BLYP predicts that MoCo<sub>2</sub>Al (P4/mmm, #123) has a density of states N(E) averaged over approximately E<sub>F</sub> ± 0.2 eV of 0.515 states/eV per atom and a mean Fermi speed of 3.747 10⁵ m/s.

PBE+SOC predicts that HfTiGe2 (P21/m) (on the lattice of HfTiSi2) has a density of states N(E) averaged over approximately E<sub>F</sub> ± 0.2 eV of 0.228 states/eV per atom.

DFT (PBE) predicts that NbCrCN (P3m1) has an average volume per atom of 9.8 Å³ per atom.

Measurements on SnS1.25Se0.75 (alloy, P-3m1) find an optical gap of 1.71 eV (300 K, piezoreflectance). PBEsol0 gives Sn4S5Se3 (Cm) (Cm order with 33% unlike pairs) a calculated minimum direct band gap of 2.144 eV.